Computed values

Formula; Symmetry; System; Theory; Remark; Result; observed
As2 Rb2 Sn1; No. 72; tellurium replacing arsenic, 1 in 12; HSE06; -; substitutional energy -0.1 eV; -
Li1 N3; No. 166; -; HSE06; -; "calculated largest gap near E_F 4.910 eV; calculated energy separation between the highest filled and lowest empty states 4.910 eV"; -
Al1 Fe5; No. 123; -; PBEsol; -; "mean density of states in a window of roughly ±0.4 eV centred on E_F 1.164 states/eV per atom; spin polarisation in the vicinity of the Fermi level 20.65 %; maximum site-projected spin moment 2.206 Bohr magnetons"; -
Te; P212121; -; WC; -; calculated VBM–CBM gap 0.4 eV; Te (trigonal, P3121): band gap = 0.32 eV (quoted from earlier literature)
Al1 Ga1 Mg1 S1 Se2 Te1; No. 1; -; PET-OMat-S (machine-learned potential); -; "aggregate shear-wave velocity V_S 2.182 km s⁻¹; Debye temperature from elastic wave velocities 240.4 K"; -
Mn1 Ti1 W2; No. 129; (100) surface, 4.3 Å film; PBEsol+DMFT; -; "maximum long-time d-shell magnetic moment in the paramagnetic phase 2.379 Bohr magnetons; maximum instantaneous local moment of a d shell 2.962 Bohr magnetons"; -
Li1 O3 Sb1; No. 167; (11-20) surface, 5.2 Å film; PBEsol; -; ionization potential (IP) 7.1 eV; -
Ga12 S2 Sb6 Sn3 Te1; No. 42; -; r2SCAN; -; "isotropic shear modulus μ (Hill approximation) 30.03 GPa; Young's modulus (Voigt–Reuss–Hill average) 74.84 GPa; Γ-point frequency of the computational cell's topmost phonon branch 254.7 cm-1; mixing energy relative to Ga4SnSb2Te and Ga4SnSb2S in the Fmm2 structure -4.867 meV per atom; ν_VRH 0.246; longitudinal sound velocity v_l (polycrystalline) 4.117 km s⁻¹"; -
Cl15 Co1 Zr6; No. 229; neutral copper interstitial, 44-atom cell; DD-RSH-CAM; -; net spin magnetization integrated over the cell 1 Bohr magnetons; -
Rh1 S4 Sb3 Se4; No. 12; -; SevenNet-0 (machine-learned potential); doubtful: it includes the strain energy of another functional's geometry; mixing energy relative to RhSb3S8 and RhSb3Se8 in the R-3m structure 2.395 meV per atom; -
LaTlI; P-3m1; sheet, 1 layer; HSEsol; -; CBM depth below vacuum 3.6 eV; -
Ag1 Au4 Nb1; No. 123; (110) surface, 6.1 Å film; PBEsol; -; work function Φ 4.7 eV; -
B1 W1; No. 15; chlorine replacing boron, 1 in 14; PBEsol; -; substitutional energy 6.5 eV; -
C3 Nb2 Zr1; No. 71; (010) surface, 9.0 Å film; PBEsol; -; mean density of states in a window of roughly ±0.2 eV centred on E_F 0.245 states/eV per atom; -
Ni3 O8 V2; No. 64; aluminum replacing vanadium, 1 in 4; SOGGA; -; "net spin magnetization integrated over the cell 9.999 Bohr magnetons; maximum site-projected spin moment 1.460 Bohr magnetons"; -
Al1 C2 Ta1 Ti2; No. 164; cadmium replacing aluminum, 25% Cd; SCAN; -; mean density of states in a window of roughly ±0.4 eV centred on E_F 0.358 states/eV per atom; -
C1 Ru2 Y1 Zn2; No. 123; neutral interstitial zinc, 24-atom cell, from the pure elements; r²SCAN+D3(BJ)-ATM+SOC; -; formation energy E_f 2.5 eV; -
Pt1 Zn3; No. 59; palladium replacing platinum, 1 in 8; r2SCAN; -; "a 4.368 Å; lattice constant b 5.327 Å; c-axis lattice parameter 4.817 Å; mean dopant–neighbour distance over the 12 closest atoms 2.696 Å; volume change per atom -0.174 %"; -
Ni8 Ti1 Zr3; No. 71; -; r2SCAN; -; "density 7.989 g/cm^3; mean nearest-neighbor separation 2.562 Å; a 4.520 Å; lattice constant b 8.032 Å; c-axis lattice parameter 9.059 Å; Ti–neighbour distance averaged over the 10 closest atoms 2.591 Å"; -
WC-type MoN; -; scandium replacing molybdenum, 12.5% Sc; MS-B86bl; -; mean density of states in a window of roughly ±0.4 eV centred on E_F 0.437 states/eV per atom; -
Hf2 N5 Ti2 V1; No. 166; -; BEEF-vdW; -; mean density of states in a window of roughly ±0.4 eV centred on E_F 0.493 states/eV per atom; -
C1 Hf1 Te1 Zr1; No. 164; titanium replacing hafnium, 1 in 8; PBEsol; -; mean density of states in a window of roughly ±0.4 eV centred on E_F 0.269 states/eV per atom; -
ideal beta-cristobalite SiO2; -; -; PBEsol; -; average electron effective mass 0.59 mₑ; SiO2 (amorphous): electron mass = 0.5 m_e (film, tunnelling effective mass, thermally grown thin oxide, Fowler-Nordheim tunnelling)
HgZnS2; Pna21; -; PBEsol; -; calculated VBM–CBM gap 0.6 eV; -